First-principles data

formula, space group, case, theory, average volume per atom [Å3/atom], lab value
Bi2Te3, R-3m, -2.25% biaxial strain in the (0001) plane, DFT-LDA, 32.5, unstrained Bi2Te3 (R-3m): volume = 33.95 Å³/atom (diffraction)